Calculated properties

crystal & symmetry & system & method & result & observed \\
\hline
beta-iron monoboride & - & -0.8% (001) biaxial strain & r²SCAN & total magnetic moment per atom 0.9 μB per atom & unstrained FeB (Pnma): saturation moment per atom = 0.549 μB (powder, magnetometry) \\
Sn2GaLiO6 & R3, No. 146 & - & revPBE+D3(BJ) & mh* (harmonic average over directions) 2.066 m_e & - \\